Highest zone-center phonon (calculated without LO-TO splitting): calculated and measured

### Ti3GeC2 MAX phase
| source | value | notes |
|---|---|---|
| expt. | 664 cm⁻¹ | highest Raman-active mode, A1g, Raman spectroscopy |
| GGA-PBEsol | 679 cm⁻¹ | calculated |
| DFT-LDA | 692 cm⁻¹ | calculated |
| HSE06+D3 | 731 cm⁻¹ | calculated |
| HSE06 hybrid DFT | 700 cm⁻¹ | calculated |
| r2SCAN meta-GGA | 675.9 cm⁻¹ | calculated |
| GGA-PBE | 658 cm⁻¹ | calculated |
| r2SCAN+rVV10 | 681 cm⁻¹ | calculated |
| AM05 | 681 cm⁻¹ | calculated |

### K2TiF6 (P-3m1)
| source | value | notes |
|---|---|---|
| expt. | 614 cm⁻¹ | trigonal, powder, Raman and INS |
| r2SCAN meta-GGA | 604.9 cm⁻¹ | calculated |
| r2SCAN+rVV10 | 610 cm⁻¹ | calculated |
| MACE-MPA-0 (machine-learned potential) | 575.1 cm⁻¹ | calculated |
| GGA-PBEsol | 590.9 cm⁻¹ | calculated |

### double perovskite Ba2MgMoO6
| source | value | notes |
|---|---|---|
| expt. | 779 cm⁻¹ | powder, Raman |
| r2SCAN+U | 781 cm⁻¹ | calculated |
| r2SCAN meta-GGA | 779 cm⁻¹ | calculated |
| GGA-PBEsol | 776.4 cm⁻¹ | calculated |

### Ti3AlC2 (P63/mmc)
| source | value | notes |
|---|---|---|
| expt. | 663.2 cm⁻¹ | Raman scattering |
| expt. | 663 cm⁻¹ | by Raman scattering |
| expt. | 658 cm⁻¹ | Raman scattering |
| GGA-PBE | 654 cm⁻¹ | calculated |
| DFT-LDA | 685 cm⁻¹ | calculated |
| PBE0 | 696 cm⁻¹ | calculated |
| optB88-vdW | 655 cm⁻¹ | calculated |
| revTPSS | 671 cm⁻¹ | calculated |
| OFR2 | 667 cm⁻¹ | calculated |
| GGA-PBEsol | 673 cm⁻¹ | calculated |
| r2SCAN meta-GGA | 673 cm⁻¹ | calculated |

### pyrophanite (MnTiO3)
| source | value | notes |
|---|---|---|
| expt. | 684 cm⁻¹ | ilmenite, ceramic, 300 K, Raman spectroscopy |
| r2SCAN meta-GGA | 667 cm⁻¹ | calculated |
| LAK | 667 cm⁻¹ | calculated |
| AM05 | 630 cm⁻¹ | calculated |
| DFT-LDA | 627 cm⁻¹ | calculated |
| PBEsol+U | 669 cm⁻¹ | calculated |
| HSE06 hybrid DFT | 700 cm⁻¹ | calculated |
| GGA-PBEsol | 629 cm⁻¹ | calculated |
| HSEsol | 708 cm⁻¹ | calculated |

### lithium azide (LiN3) (C2/m)
| source | value | notes |
|---|---|---|
| expt. | 2092 cm⁻¹ | infrared-active asymmetric azide stretch |
| HSE06 hybrid DFT | 2253 cm⁻¹ | calculated |

### LiH2N (I-4)
| source | value | notes |
|---|---|---|
| expt. | 3324 cm⁻¹ | tetragonal lithium amide, powder, Raman microscopy |
| expt. | 3332 cm⁻¹ | asymmetric N-H stretch |
| expt. | 3310 cm⁻¹ | powder, FT-IR transmission |
| PBE+D3(BJ) | 3424 cm⁻¹ | calculated |

### orthorhombic SiSe2
| source | value | notes |
|---|---|---|
| expt. | 515 cm⁻¹ | bulk chain structure of edge-sharing tetrahedra, Raman |
| DFT-LDA | 502.6 cm⁻¹ | calculated |
| PET-OMat-S+D3(BJ) (machine-learned potential) | 489.1 cm⁻¹ | calculated |
| PBE+D3(BJ) | 492.4 cm⁻¹ | calculated |
| MACE-MPA-0+D3(BJ) (machine-learned potential) | 451.2 cm⁻¹ | calculated |
| rev-vdW-DF2 | 483.9 cm⁻¹ | calculated |
| r2SCAN+D3(BJ) | 507.8 cm⁻¹ | calculated |
| CHGNet 0.3.0+D3(BJ) (machine-learned potential) | 427.1 cm⁻¹ | calculated |
| r2SCAN+rVV10 | 505 cm⁻¹ | calculated |

### Rb2KInF6 (Fm-3m)
| source | value | notes |
|---|---|---|
| expt. | 507 cm⁻¹ | Raman scattering |
| HSE06 hybrid DFT | 515 cm⁻¹ | calculated |

### scotlandite (PbSO3)
| source | value | notes |
|---|---|---|
| expt. | 935 cm⁻¹ | Raman |
| GGA-PBEsol | 902.8 cm⁻¹ | calculated |
| r2SCAN meta-GGA | 937 cm⁻¹ | calculated |
| SevenNet-0 (machine-learned potential) | 849.3 cm⁻¹ | calculated |

### Cs2NaYF6 (Fm-3m)
| source | value | notes |
|---|---|---|
| expt. | 468 cm⁻¹ | - |
| DFT-LDA | 493.8 cm⁻¹ | calculated |

### alpha-MnMoO4
| source | value | notes |
|---|---|---|
| expt. | 944 cm⁻¹ | powder, Raman spectroscopy |
| r2SCAN+U+rVV10 | 953 cm⁻¹ | calculated |
| r2SCAN+U | 951 cm⁻¹ | calculated |

### Na2BSO4F3 (P-1)
| source | value | notes |
|---|---|---|
| expt. | 1236 cm⁻¹ | powder, FT-IR |
| r2SCAN meta-GGA | 1243 cm⁻¹ | calculated |

### triclinic CuWO4
| source | value | notes |
|---|---|---|
| expt. | 906 cm⁻¹ | single crystal, Raman scattering |
| expt. | 905.9 cm⁻¹ | single crystal, Raman scattering |
| PBEsol+U | 890 cm⁻¹ | calculated |
| r2SCAN+U | 906 cm⁻¹ | calculated |
| r2SCAN meta-GGA | 895 cm⁻¹ | calculated |

### Li2CoW2O8 (P-1)
| source | value | notes |
|---|---|---|
| expt. | 910 cm⁻¹ | powder, infrared absorption |
| r2SCAN+U | 909 cm⁻¹ | calculated |

### monoclinic WP2
| source | value | notes |
|---|---|---|
| expt. | 508 cm⁻¹ | single crystal, Raman scattering |
| GGA-PBEsol | 489.6 cm⁻¹ | calculated |
| PET-OMAD-S (machine-learned potential) | 471 cm⁻¹ | calculated |
| PET-OMat-S (machine-learned potential) | 460.1 cm⁻¹ | calculated |
| PET-MAD-S 1.6 (machine-learned potential) | 436.8 cm⁻¹ | calculated |
| r2SCAN meta-GGA | 482.3 cm⁻¹ | calculated |